{"compound": "CsGeB3O7", "space_group": "Pna2_1", "method": "optB88-vdW", "volume per atom [Å³/atom]": 13.7, "experiment": "volume 13.69 Å³/atom (293 K, diffraction)"}
{"compound": "Ba3Dy2P4S16", "space_group": "Pbcn", "method": "r2SCANh", "volume per atom [Å³/atom]": 25.3, "experiment": "volume 24.72 Å³/atom (293 K, diffraction)"}
{"compound": "orthorhombic ZnSiN2", "method": "r2SCANh", "volume per atom [Å³/atom]": 10.2}
{"compound": "TiAu2", "space_group": "I4/mmm", "method": "r²SCAN", "volume per atom [Å³/atom]": 16.9, "experiment": "volume 16.74 Å³/atom (diffraction)"}